{"compound": "K2SbF5", "space_group": "Cmcm", "method": "r²SCAN", "cell volume per atom [Å3/atom]": 16.9, "measured": "volume 17.31 Å³/atom (diffraction)"}
{"compound": "orthorhombic Sr2H3(NH2)", "space_group": "Imm2", "method": "DD-RSH-CAM with spin-orbit coupling", "theoretical Eg^dir − Eg (DD-RSH-CAM) [eV]": 0.00}
{"compound": "ScRh4Si2", "space_group": "P42/mnm", "method": "GGA-PBE", "net magnetization [Bohr magnetons per atom]": 0.00}
{"compound": "NdThGeP", "space_group": "I41md", "method": "r²SCAN", "cell volume per atom [Å3/atom]": 26.9}
{"compound": "monoclinic Mn2O3", "space_group": "C2/c", "method": "r²SCAN+U", "max. atomic moment [Bohr magnetons]": 3.29, "saturation magnetic polarisation Js [T]": 0.00, "FM stabilisation energy against the most favourable competing order [meV per magnetic atom]": -15, "measured": "Mn2O3 (Pbca): ordered moment 3.5 μB (for Mn, 2 K, neutron powder diffraction)"}
{"compound": "Na2Zn2AsP", "space_group": "P4mm", "method": "r²SCANh", "theoretical smallest direct gap [eV]": 1.57, "ρ [g cm⁻³]": 4.04, "decomposition energy (negative if stable) [meV per atom]": 11}
{"compound": "triclinic MgScV2O6", "space_group": "P1", "method": "r²SCAN+U fit to orders, mean field", "mean-field Curie temperature from energy mapping [K]": 145}
{"compound": "hexagonal NaPt2Al", "space_group": "P63/mmc", "method": "r²SCAN", "ρ [g cm⁻³]": 10.59, "cohesive energy per atom [eV/atom]": 4.55, "density of states at the Fermi level [per eV per atom]": 0.32}
{"compound": "monoclinic CsSbP2S6", "space_group": "P21", "method": "HSE", "theoretical electronic band gap [eV]": 3.12}
{"compound": "tetragonal Ba3NiS5", "space_group": "I4/mcm", "method": "r²SCAN", "cell volume per atom [Å3/atom]": 26.7}
{"compound": "tetragonal CuZrF6", "space_group": "I4/m", "method": "r²SCAN+rVV10", "remark": "the magnetic order is undecided", "max. atomic moment [Bohr magnetons]": 0.81, "saturation magnetic polarisation Js [T]": 0.00, "FM stabilisation energy against the most favourable competing order [meV per magnetic atom]": -1}
{"compound": "Sr2PdO3", "space_group": "Immm", "method": "GGA-PBE", "ρ [g cm⁻³]": 5.90, "decomposition energy (negative if stable) [meV per atom]": -28, "cohesive energy per atom [eV/atom]": 4.76, "measured": "density 6.06 g/cm³ (X-ray density, X-ray powder diffraction)"}